C₁₀H₆Cl₂N₂S₂ [P1̄, triclinic], at 3 gigapascals | PET-OMAD-S+D3(BJ) (machine-learned potential) | atomic volume: 10.2 Å3/atom [measured: C10H6Cl2N2S2 (P-1) at ambient pressure: volume = 12.72 Å³/atom (153 K, diffraction)]
TiPdGe [Pnma, orthorhombic], -1.5% equibiaxial strain in (100) | DFT (r2SCAN) | atomic volume: 15.3 Å3/atom [measured: unstrained TiPdGe (P-62m): volume = 15.52 Å³/atom (293 K, diffraction)]
TaNb₂Ni₂Al₇ [Cm, monoclinic], uniaxial [010] strain of +3% | DFT (PBEsol) | atomic volume: 15.2 Å3/atom
BaNiO₂ [Cmcm, orthorhombic], +1.6% equibiaxial strain in (100) | DFT (PBEsol) | atomic volume: 15.6 Å3/atom [measured: unstrained BaNiO2 (Cmcm): volume = 15.58 Å³/atom (diffraction)]